First-principles data

| compound | space group | case | functional | remark | result | experimental value |
|---|---|---|---|---|---|---|
| Al2AsSb | P-4m2 | - | SCAN | - | elastic modulus C13 47.42 GPa; elastic modulus C33 100.0 GPa; elastic modulus C44 47.86 GPa; ν_VRH 0.256; empirically predicted hardness HV 5.683 GPa; longitudinal sound speed in the polycrystalline material 5.353 km s⁻¹ | - |
| WOCl4 | I4 | - | rVV10 | without LO-TO splitting | top zone-centre optical mode 770 1/cm | - |
| β-lithium aluminide | Fd-3m | +2.25% biaxial strain parallel to (110), zero out-of-plane strain | HSE12 | - | computed energy band gap 0.0 eV | unstrained LiAl (NaTl type, Fd-3m): band gap = 0 eV (metallic, no gap) |
| SrLa2HfO6 | R3 | - | r2SCAN | - | V/N 16 Å³/atom | - |
| scandium gallium oxide (Sc3GaO6) | P-3m1 | keeping the Sc3InO6 lattice | HSE06 | - | computed energy band gap 3.6 eV | - |
| intermetallic ZnSnBi2 | I-42d | uniaxial strain ∥ [001]: +0.75% | r2SCAN+SOC | - | V/N 35 Å³/atom | - |
| zinc palladium phosphide (ZnPdP) | F-43m | - | MACE-MPA-0 (machine-learned potential) | - | V/N 16 Å³/atom | - |
| intermetallic TiMo3 | P4/nmm | - | N12 | - | V/N 15 Å³/atom | - |
| In4NP2As | P3m1 | - | HSE06 | - | heat of formation -0.1 eV atom⁻¹ | - |
| sodium indium tin fluoride (NaInSnF6) | P312 | - | r2SCAN | - | V/N 18 Å³/atom | - |
| PtSeTe | C2/m | - | rVV10 | - | lowest zone-centre optic mode frequency (negative when imaginary) 70.11 1/cm | - |
| LiIrSe2 | R-3m | -1.5% biaxial strain in the (11-20) plane | revPBE0 | - | computed energy band gap 2.3 eV | - |
| intermetallic HfPtPdZn | I-4m2 | - | r2SCAN | - | heat of formation -0.9 eV atom⁻¹ | - |
| MnP-type WP | Pnma | - | SCAN+rVV10 | - | mean density of states in a window of roughly ±0.2 eV centred on EF 0.333 states/eV per atom | - |
| Cu2ZnSnS2Se2 | C2 | - | SCAN+rVV10 | - | heat of formation -0.5 eV atom⁻¹ | - |
| CsBiSTe | R3m | - | r2SCAN | - | unit-cell parameter a 4.398 angstrom; cell length c 25.63 angstrom; crystal density 5.819 g/cm^3; average nearest-neighbour interatomic distance 3.110 angstrom | - |
| tin tantalum fluoride (SnTaF6) | Fm-3m | - | r2SCAN | - | crystal density 4.031 g/cm^3; average nearest-neighbour interatomic distance 2.025 angstrom; unit-cell parameter a 8.800 angstrom | - |
| Ba2Pt2Zn | R-3m | - | SevenNet-0 (machine-learned potential) | - | elastic modulus C11 71.52 GPa; elastic modulus C12 35.00 GPa; elastic modulus C13 0.01 GPa; elastic modulus C33 0.02 GPa; elastic modulus C44 0.00 GPa | - |
| Mg2Zn2SSe3 | R3m | - | r2SCAN | without LO-TO splitting | top zone-centre optical mode 375 1/cm | - |
| cesium sodium cadmium telluride (CsNaCdTe2) | I-4m2 | - | PBEsol | - | lowest zone-centre optic mode frequency (negative when imaginary) 44.26 1/cm | - |
| IrCuGa4 | I422 | - | PBEsol | - | V/N 15 Å³/atom | - |
| Mn3Si | Pm-3m | - | HSE06 | doubtful | V/N 16 Å³/atom | Mn3Si (Fm-3m): volume = 11.67 Å³/atom (diffraction) |
| RbNaCa2AsSb | P4mm | - | r2SCAN | - | crystal density 2.989 g/cm^3; average nearest-neighbour interatomic distance 3.072 angstrom; unit-cell parameter a 5.261 angstrom; cell length c 7.733 angstrom; average of the 14 shortest interatomic distances from the Na site 4.005 angstrom | - |
| Sc3Cu2Al | P4/mmm | - | PBEsol | - | bulk modulus K 91 GPa | - |
| hafnium germanate | Pmmm | - | PET-OMAD-S (machine-learned potential) | without LO-TO splitting | top zone-centre optical mode 875 1/cm | - |
| barium zinc magnesium telluride (BaZnMgTe3) | Cmcm | - | HSE06 | - | computed lowest direct band-gap energy E_dir 1.086 eV | - |
| intermetallic NbRu2RhAl2 | P4mm | - | SOGGA | - | V/N 14 Å³/atom | - |
| CdZn3SeTe3 | Amm2 | - | HSE06 | - | V/N 29 Å³/atom | - |
| intermetallic Pt7Ni2 | P-31m | under 7.5 GPa | LDA | - | magnetic moment per atom 0.3 μB/atom | - |
| LaSc2NC2 | P-3m1 | - | r2SCAN | - | V/N 15 Å³/atom | - |
| Sc4RuAg3 | P4/mmm | - | PBEsol | - | bulk modulus K 103 GPa | - |
| silver zinc oxide (Ag2ZnO2) | Ibam | - | r2SCAN | doubtful | ⟨ε∞⟩ 5.096; zero-frequency electronic refractive index (directional average) 2.257 | - |